First-principles data

| Compound | Space group | System | Theory | Remark | Result | lab value |
|---|---|---|---|---|---|---|
| Mg2NF | I41/amd | (001) surface, 7.5 Å film | MS-B86bl | - | surface energy 0.81 J/m2 | - |
| ReB2-type RuB2 | - | - | SevenNet-l3i5 (machine-learned potential) | - | volume 9.0 Å³/atom | RuB2 (Pmmn): volume 8.97 Å³/atom (diffraction) |
| CoAl3 | P63/mmc | (0001) surface, 7.5 Å film | r2SCAN | - | work function 3.57 eV | - |
| Ge9C(11-20) surface | No. 160 | 3.9 Å thin film | r2SCAN | - | ionization energy 4.92 eV | - |
| LaYTl2S4 | No. 10 | neutral Tl antisite on the La site, 32-atom cell, chemical potentials of the pure elements | r2SCAN | - | defect formation energy 6.11 eV | - |
| InGa2BAs4 | R3m | (11-20) surface, 7.8 Å film | HSE03 | - | ionization energy 5.15 eV | - |
| Hg2As3Br | No. 15 | Al atom occupying a Hg lattice site, substitution level 1/12 | PET-OMat-S (machine-learned potential) | - | substitution energy -1.12 eV | - |
| BaMg3La2(101) surface | No. 123 | 11.4 Å thin film | HSE06 | - | calculated band gap 0.00 eV | - |
| TiCuSb | No. 139 | - | vdW-DF2 | - | energy of formation -0.06 eV/atom | - |
| MgTiTa | P4/nmm | Sc substituting for Ta, 1 in 8 | MACE-MPA-0 (machine-learned potential) | - | substitution energy 0.36 eV | - |
| SrPdGa2 | R-3m | (11-20) surface, 6.5 Å film | LDA | doubtful: it includes the strain energy of another functional's geometry | surface energy 1.13 J/m2 | - |
| WRh3 | No. 194 | Fe atom occupying a W lattice site, substitution level 1/6 | PBEsol | - | substitution energy 1.00 eV | - |
| Ta4MoSi3C8 | No. 156 | N atom occupying a C lattice site (site 4 of 8), substitution level 1/24 | r²SCAN+D3(BJ) | - | density of states within about 0.4 eV of the Fermi level 0.412 states/eV per atom | - |
| MgCuS2 | P3m1 | (11-20) surface, 7.6 Å film | r2SCAN | - | work function 5.75 eV | - |
| BaAuSn(100) surface | No. 44 | 7.4 Å thin film | PBEsol | - | density of states within about 0.2 eV of the Fermi level 0.610 states/eV per atom | - |
| Sr3Ti2SnO9 | No. 164 | neutral O vacancy (next to 2 Ti), calculated in a cell of 30 atoms | revTPSS | doubtful | net spin moment of the cell 0.480 μB; largest spin moment on one atom 0.230 μB | - |
| InGa2Sb3(010) surface | No. 20 | 9.4 Å thin film | HSE06 | doubtful: it includes the strain energy of another functional's geometry | surface energy 0.26 J/m2 | - |
| YGeBi | Cmcm | (001) surface, 8.3 Å film | r²SCAN+rVV10+SOC | doubtful: it includes the strain energy of another functional's geometry | surface energy 0.83 J/m2 | - |
| Ga4AlN2P3(11-20) surface | No. 160 | 7.2 Å thin film | r²SCAN+SOC | - | calculated smallest direct gap 1.472 eV | - |
| Ta5NbC3 | No. 156 | - | r2SCAN | - | density of states within about 0.4 eV of the Fermi level 0.260 states/eV per atom | - |
| KRuS3 | No. 166 | - | PBEsol | - | energy of formation -0.62 eV/atom | - |
| ordered W0.5Mo0.5S1.5Se0.5 | No. 10 | sheet, 2-layer slab | HSE12s | - | calculated smallest direct gap 1.948 eV | - |
| Zr3S2Se4 | P3m1 | P substituting for S (site 2 of 2), 25% P | SCAN | doubtful | net spin moment of the cell 0.097 μB; largest spin moment on one atom 0.027 μB | - |
| AgGaTe2(11-20) surface | No. 160 | 4.4 Å thin film | r²SCAN+SOC | - | electron affinity 3.68 eV | - |
| MnRh2In | No. 123 | neutral In antisite on the Rh site, biaxially strained by -1% in the (001) plane, supercell of 32 atoms, pure-element chemical potentials | PBEsol | - | defect formation energy 1.44 eV | - |
| FeSb2O6(100) surface | No. 136 | 4.7 Å thin film | HISS | doubtful: the result may have an error that comes from the set-up or the analysis | largest spin moment on one atom 3.664 μB | - |
| Sc5Co4Pd(101) surface | No. 123 | 9.1 Å thin film | HSE06 | - | density of states within about 0.2 eV of the Fermi level 0.438 states/eV per atom | - |
| NbW | No. 38 | - | r2SCAN | doubtful | density of states within about 0.2 eV of the Fermi level 0.725 states/eV per atom | - |
| Au5Ag2Cu | No. 12 | neutral interstitial Cu, 32-atom cell, chemical potentials of the pure elements | MS-B86bl | doubtful: it includes the strain energy of another functional's geometry | defect formation energy 1.58 eV | - |
| GaAl5P4As2 | No. 156 | Zn atom occupying an Al lattice site (site 1 of 5), 5% Zn-doped | LDA | - | calculated widest gap near the Fermi level 0.919 eV; calculated gap between filled and empty levels 0.000 eV | - |
| B2 RhAl | No. 221 | Sb atom occupying an Al lattice site, substitution level 1/16 | TM | - | density of states within about 0.4 eV of the Fermi level 0.474 states/eV per atom | - |
| TaGe | No. 216 | - | r2SCAN | - | lattice constant a 5.813 Å; density 8.574 g/cm³; mean distance to the nearest neighbour 2.517 Å; mean distance from Ta to its 4 nearest neighbours 2.517 Å | - |